Cu2GaAlO4 (P-3m1) by full matrix elements in PBEsol, on HSE06's bands → hole mobility from full matrix elements 13 cm²/(V s)
intermetallic Nb5In (Cmmm) by linear response in r2SCAN → electron-phonon coupling λ 0.64
lanthanum copper oxide (LaCuO3) (R-3c) by r2SCAN+U (remark: without scattering by spins) → lattice thermal conductivity along a at 300 K by the Boltzmann equation in r2SCAN+U 2.82 W/(m K), lattice thermal conductivity along b at 300 K by the Boltzmann equation in r2SCAN+U 2.82 W/(m K), lattice thermal conductivity along c at 300 K by the Boltzmann equation in r2SCAN+U 3.75 W/(m K), lattice thermal conductivity in its best direction at 300 K by the Boltzmann equation in r2SCAN+U 3.75 W/(m K), mean lattice thermal conductivity with one isotope of each element at 300 K by the Boltzmann equation in r2SCAN+U 3.14 W/(m K)
niobium selenide (Nb3Se2) (I4/mmm) by r2SCAN+rVV10 → mean linear thermal expansion at 300 K in the full quasi-harmonic approximation by r2SCAN 8.7 10⁻⁶/K, lowest thermal expansion in any direction at 300 K by r2SCAN 6.8 10⁻⁶/K, highest thermal expansion in any direction at 300 K by r2SCAN 9.0 10⁻⁶/K
SrAs2O6 (P63/mcm), temperature: 300, mass of: Sr, mass: 175.0 by Boltzmann equation in r2SCAN+rVV10, with Sr's mass set to 175 → share of the lattice thermal conductivity that is tunnelling between modes at 300 K by the Boltzmann equation in r2SCAN, with one element's mass changed 1.90 %, share of the heat-carrying phonons' scattering that is by four-phonon collisions at 300 K by the Boltzmann equation in r2SCAN, with one element's mass changed 3.2 %, free path beyond which half of the heat is carried at 300 K by the Boltzmann equation in r2SCAN, with one element's mass changed 31.7 nm, lattice thermal conductivity along a at 300 K by the Boltzmann equation in r2SCAN, with one element's mass changed 16.65 W/(m K), lattice thermal conductivity along b at 300 K by the Boltzmann equation in r2SCAN, with one element's mass changed 16.65 W/(m K), lattice thermal conductivity along c at 300 K by the Boltzmann equation in r2SCAN, with one element's mass changed 7.60 W/(m K)
chalcopyrite MgSiP2 (I-42d) by full matrix elements in PBEsol, on HSE06's bands → hole mobility from full matrix elements 260 cm²/(V s)
Mg2TaN3 (Cmc21) by DFT (r2SCAN) → least principal strain coefficient in a field along the polar axis -11.1 pC/N, largest coupling of a shear thickness vibration 21.8 %, largest transverse coefficient e31,f of a clamped film 1.74 C/m², largest harvesting figure e31,f²/ε 27.5 GPa
cobalt antimony sulfide (CoSbS) (P213) by r2SCAN+rVV10 → volume 16.3 Å³ per atom [measured: CoSbS (Pmn21): volume 17.15 Å³/atom (diffraction)]
Ge2WO5 (P21/c), wavelength: 248, thickness: 2000, diameter: 50, bias: 3, gap: HSE06, bands: semilocal by AMSET (on r2SCAN's bands) → mobility of electrons in the photodiode 2.3 cm²/(V s), mobility of holes in the photodiode 1.6 cm²/(V s)
lanthanum tin arsenide (La2SnAs) (Cmcm) by Eliashberg theory (on r2SCAN's linear response, with PBEsol's spin-orbit correction) → product of λ and the phonons' mean square energy in r2SCAN, with any correction for spin-orbit coupling 64 meV², logarithmic mean energy of the phonons that couple in r2SCAN, with any correction for spin-orbit coupling 9.6 meV
hexagonal ZrP (P63/mmc) by DFT (PBEsol) → logarithmic mean energy of the phonons that couple 21.4 meV, product of λ and the phonons' mean square energy 168 meV²
pseudobrookite-type Sc2TiO5 by Boltzmann equation in the hybrid HSE06 → share of the lattice thermal conductivity that is tunnelling between modes at 300 K by the Boltzmann equation in HSE06 7.45 %, ratio of the lattice thermal conductivity in HSE06 at 300 K in the best direction to that in the worst 1.13, lattice thermal conductivity in HSE06 at 300 K in the worst direction 8.49 W/(m K), mean width of the phonons, as a share of their frequency, in HSE06 at 300 K 2.5 %, mean lattice thermal conductivity at 300 K by the Boltzmann equation in HSE06 9.21 W/(m K)